Calculated properties

trigonal RbHgTlCl$_6$ [P312, No. 149] by HSE12s (remark: doubtful) => direction-averaged hole mass m$_h$ (harmonic mean) 4.199 m0
NiAs-type beryllium telluride, at 10 GPa by HSE03 => mean atomic volume 17.0 Å^3/atom
BeZn3Se4 [P-43m], +1.5% uniaxial strain along [001] by PET-MAD-S 1.6 (machine-learned potential) => strain energy per atom 1.027 meV atom⁻¹, σ (uniaxial, tension positive) 0.996 GPa
hexagonal HfPo [P6$_3$/mmc, No. 194] by r²SCAN => K$_0$ 86 GPa
rhombohedral Y$_2$CoAgO$_6$ [R-3, No. 148], on the lattice of Y2CoCuO6 by HSE => magnetic moment 0.20 μ_B/atom
tetragonal HfPtIn$_5$ [P4/mmm, No. 123] by HSE => mean atomic volume 22.2 Å^3/atom
tetragonal HgCoC$_4$N$_4$Se$_4$ [I-4, No. 82], -1.6% biaxial strain in the (001) plane by LDA => magnetic moment 0.21 μ_B/atom
Li2Ta2Se3S [P3m1] by r²SCAN => computed energy band gap 0.79 eV
OsReO$_6$, 2D sheet, +0.8% biaxial strain in its plane by r²SCAN => density of states within about 0.2 eV of the Fermi energy 0.276 states/eV per atom, spin polarisation of the electronic states near the Fermi level 28.13 %, largest on-site spin moment 0.680 μB, mean in-plane stress (σ$_{xx}$ + σ$_{yy}$)/2 (negative in compression) 2.777 N/m
monoclinic C$_{10}$H$_8$N$_2$S$_2$ [P2$_1$/c, No. 14] by r²SCAN+D4 => computed energy band gap 2.99 eV
trigonal MgHgCdTe$_3$ [P3m1, No. 156] by PET-OMAD-S (machine-learned potential) (remark: without LO-TO splitting) => highest-frequency Γ mode without LO–TO splitting 257 1/cm
cubic Ba$_2$TiSnO$_6$ [Fm-3m, No. 225] by WC => computed energy band gap 2.89 eV
trigonal AuAgIn$_2$ [P3m1, No. 156], at 3 GPa by r²SCAN (remark: doubtful) => Fermi-surface average of v$_F$ 10.09 10⁵ m/s
CeAu2Si2 [I4/mmm] by r²SCAN => formation enthalpy -0.64 eV atom⁻¹
tetragonal Na$_3$TaSe$_4$ [I-42m, No. 121] by HSE => computed energy band gap 3.14 eV
orthorhombic C$_8$H$_{10}$ [Pbca, No. 61], -1.5% biaxial strain in the (100) plane by rVV10 (remark: doubtful: two programs disagree under rVV10) => mean atomic volume 8.9 Å^3/atom [experimental value: unstrained C8H10 (Pbca): volume = 9.77 Å³/atom (150 K, diffraction)]
rhombohedral In$_3$GaSe$_4$ [R3m, No. 160] by r²SCAN+D3(BJ) => m$_e$* 0.12 m0
orthorhombic MgZr$_3$O [Cmcm, No. 63] by GGA-PBEsol => density of states within about 0.2 eV of the Fermi energy 0.611 states/eV per atom, VRH shear modulus G 63.92 GPa, Hill Young's modulus E$_H$ 160.4 GPa, Poisson's ratio ν$_H$ in the Hill approximation 0.255, longitudinal sound velocity v$_l$ (polycrystalline) 5.799 km s⁻¹, shear sound speed (polycrystalline) 3.327 km s⁻¹
orthorhombic Mn$_2$Al$_3$Ga$_3$ [C222, No. 21], -1.2% biaxial strain in the (001) plane by HSE => density of states within about 0.2 eV of the Fermi energy 0.362 states/eV per atom, spin polarisation of the electronic states near the Fermi level -20.23 %, largest on-site spin moment 4.040 μB
wurtzite cadmium oxide [P6$_3$mc, No. 186], +2% uniaxial strain along [11-20] by AM05 (remark: without LO-TO splitting) => highest-frequency Γ mode without LO–TO splitting 423 1/cm [experimental value: unstrained CdO (rocksalt, Fm-3m): highest zone-centre phonon = 262 cm⁻¹ (infrared measurements)]
orthorhombic Nb$_6$MoPd [Cmmm, No. 65], at 3 GPa by r²SCAN => density of states within about 0.2 eV of the Fermi energy 0.728 states/eV per atom
VAu4 [I4/m], spins 120° spiral by LDA => density of states within about 0.4 eV of the Fermi energy 0.788 states/eV per atom, largest on-site spin moment 1.708 μB, energy relative to the ferromagnetically initialized solution -10.85 meV per V atom [experimental value: VAu4 (I4/m): ordered moment = 1 μB (for V, pulsed-field magnetization)]
monoclinic Al$_3$P$_2$As [C2/m, No. 12], C2/m order by HSE => density of states within about 0.4 eV of the Fermi energy 0.246 states/eV per atom
orthorhombic MgZnS$_2$ [Pmc2$_1$, No. 26], -1.2% uniaxial strain along [010] by HSE => m$_e$* 0.24 m0